Simulation summary

HISS run on InGa2AlP4 [P3m1], (11-20) face, slab thickness = 7.8 Å finished: theoretical direct band gap = 2.887 eV
HSE12s+SOC run on LaCu2InO4 [P-3m1], (11-20) surface, 9.0 Å film finished: theoretical direct band gap = 1.986 eV
HISS+SOC run on Cu2InAlTe4 [I-4], (100) face, slab thickness = 12.2 Å finished: theoretical direct band gap = 1.872 eV
HSE06+D3 run on Cu2TeCl6 [R-3], freestanding sheet, 2L finished: theoretical direct band gap = 2.960 eV
HISS+SOC run on TiSnPtSe6 [P312], freestanding sheet, 4L finished: theoretical direct band gap = 1.440 eV
PBEsol+D3(BJ) run on GaBAs2 [P3m1], (11-20) surface, 14.6 Å film (remark: doubtful: the gap is so narrow that the bands may be crossed or inverted) finished: theoretical direct band gap = 0.732 eV
DFT (PBEsol) run on Ge5Si [P21], (100) surface, 11.8 Å film, hydrogen-capped finished: theoretical direct band gap = 0.878 eV
HSE06 hybrid DFT run on MgSO4 [I4_1/amd] finished: theoretical direct band gap = 7.951 eV
DFT-LDA run on NaRhSe2 [R-3m] finished: theoretical direct band gap = 0.593 eV
r2SCAN+D4 run on NaBeP [P4/nmm], (100) face, slab thickness = 11.2 Å finished: theoretical direct band gap = 1.780 eV
r2SCAN+rVV10 run on InSbSe [Cm], freestanding sheet, 2L finished: theoretical direct band gap = 1.451 eV
HSE06 hybrid DFT run on Cd2Zn3S3Se2 [R3m], (11-20) surface, 6.0 Å film finished: theoretical direct band gap = 2.842 eV
r2SCAN+D3(BJ) run on Ba2MgO3 [C2/c], (001) face, slab thickness = 6.2 Å finished: theoretical direct band gap = 3.004 eV
DFT-LDA run on KNa2P [Fm-3m] finished: theoretical direct band gap = 0.769 eV
DFT (PBEsol) run on Ca2V2O7 [C2/m], (110) face, slab thickness = 5.6 Å finished: theoretical direct band gap = 3.169 eV [measured: bulk Ca2V2O7 (P-1): band gap 2.67 eV (powder, UV-visible absorption edge)]
HSE06 hybrid DFT run on double perovskite Ba2CdTeO6, (110) face, slab thickness = 8.8 Å finished: theoretical direct band gap = 2.454 eV [measured: bulk Ba2CdTeO6 (I4/m): band gap 3.3 eV (powder, diffuse reflectance)]
HSE06 hybrid DFT run on MgZn3Te4, (11-20)-oriented film, ≈11 Å thick, Te → Se substitution at the outermost Te sites finished: theoretical direct band gap = 2.945 eV
HSE06 hybrid DFT run on Pb3Sn2SeTe4 [Imm2], (100) face, slab thickness = 8.9 Å finished: theoretical direct band gap = 0.956 eV
DFT (PBEsol) run on KNCO [R3m], (11-20) face, slab thickness = 12.5 Å finished: theoretical direct band gap = 4.352 eV
N12-SX run on RbTlI2 [R-3m], (10-10) surface, 4.3 Å film finished: theoretical direct band gap = 2.579 eV
DFT-LDA run on Ga2TeS [P-3m1] finished: theoretical direct band gap = 0.586 eV
HSEsol+SOC run on BiGaTeO6 [P312] finished: theoretical direct band gap = 2.976 eV, harmonic mean of the directional hole effective masses = 0.539 m0 [measured: band gap 3.49 eV (298 K, UV-vis diffuse reflectance)]
HISS run on PbSnPo2 [R-3m] finished: theoretical direct band gap = 0.293 eV
HSE06 hybrid DFT run on Tl2HgGeTe4 [I-42m] finished: theoretical direct band gap = 0.944 eV